## Nb$_2$Fe$_3$Sn$_2$ [R3m]
r2SCAN results
energy of formation: 0.03 eV per atom

## HfSn$_2$SiO$_8$ [Immm]
TASK results
calculated band gap: 3.94 eV

## CoTeI [P21/m]
rev-vdW-DF2 results
energy of formation: -0.30 eV per atom

## Hf$_2$Ta$_2$S$_5$Se$_3$ [P3m1], under 3 GPa
rev-vdW-DF2 results
density of states within about 0.4 eV of the Fermi level: 0.350 states/eV per atom

## InCl$_3$, free-standing 2D crystal, in the InBr$_3$ lattice
r2SCAN results
ionization potential: 8.64 eV

## C2H6Cl2SO [P21], at 6 GPa
r2SCAN+D3(BJ) results
longest distance from H to its first shell of neighbours: 1.087 Å
change in volume: -22.61 %

## Ti$_3$MoAl$_2$ [P4/mmm]
r2SCAN-L results
energy of formation: -0.36 eV per atom

## Li$_2$Ta$_2$SeTe$_3$ [P3m1]
r2SCAN results
elastic constant C13: 32.63 GPa
elastic constant C33: 88.43 GPa
elastic constant C44: 33.68 GPa
Poisson's ratio (Hill average): 0.228
longitudinal speed of sound in a polycrystal: 3.727 km/s
transverse speed of sound in a polycrystal: 2.212 km/s

## TiAg [Fd$\bar{3}$m]
r2SCAN results
remark: doubtful
largest spin moment on one atom: 1.525 μB

## Al4As3Sb [P-4m2]
PET-OMAD-S (machine-learned potential) results
lowest optical phonon at the zone centre (negative if imaginary): 63.15 cm⁻¹

## In$_2$S$_3$ [R$\bar{3}$c], -0.5% [11$\bar{2}$0] uniaxial strain
PBEsol results
volume: 21.9 Å³ per atom
measured: unstrained In2S3 (R-3c): volume 21.83 Å³/atom (diffraction)

## K$_2$I$_3$BrF$_2$ [I4mm]
HISS results
calculated smallest direct gap: 2.621 eV
hole mass (harmonic mean over directions): 1.023 m_e